DFT results

Compound & Space group & Case & experiment & Functional & Remark & Result \\
\hline
PtSiTi & #216 & (001) in-plane biaxial strain of -1.6% & - & PBE & without LO-TO splitting & ω$_{max}$(Γ) 298 cm-1 \\
SSeW & #156 & (0001) in-plane biaxial strain of +0.8% & - & PBE+D3(BJ) & - & harmonic mean of the directional hole effective masses 0.780 mₑ; E(ε) − E(0) 1.785 meV/atom; average of the two in-plane principal stresses (tension taken as positive) 2.077 GPa \\
monoclinic barium bismuth oxide & #12 & - & volume 16.51 Å³/atom (diffraction) & SevenNet-0 (machine-learned potential) & - & mean atomic volume 17.2 Å³ per atom \\
C15 Al$_{2}$Ca & #227 & - & - & PBEsol & doubtful & electronic DOS in a window of about ±0.2 eV centered on the Fermi energy 0.509 states/eV per atom \\
C$_{3}$GeSi$_{2}$ & #186 & (11$\bar{2}$0) in-plane biaxial strain of -1.6% & - & HSEsol & - & calculated band gap 2.55 eV \\
CdSSeZn & #156 & - & - & PBE & - & harmonic mean of the directional hole effective masses 0.306 mₑ \\
SiSn & #186 & - & - & HSEsol & - & calculated minimum vertical band gap 0.703 eV \\
hexagonal tripotassium antimonide & - & - & band gap 1.1 eV (hexagonal, Na3As type, n-type) & HSE06 & - & calculated band gap 0.96 eV \\
F$_{3}$FeLi & #36 & (001) in-plane biaxial strain of +1.2% & - & LDA & - & mean atomic volume 9.9 Å³ per atom \\
Ba$_{7}$CaO$_{24}$Zr$_{8}$ & #221 & - & - & PBE & - & calculated band gap 3.14 eV \\
Sc8InGaAl2N12 & P-1 & -1.5% biaxial strain in the (001) plane & - & PBE & doubtful & direction-averaged optical dielectric constant 9.347; static refractive index n(0) averaged over directions 3.057 \\
scandium orthoniobate & #14 & - & - & PBE & - & mass per unit volume 5.024 g/cm3; avg. NN distance r$_{NN}$ 1.997 Å; a-axis length 5.142 Å; length of lattice vector b 5.054 Å; c 5.159 Å; conventional unit-cell parameter β 95.67 deg \\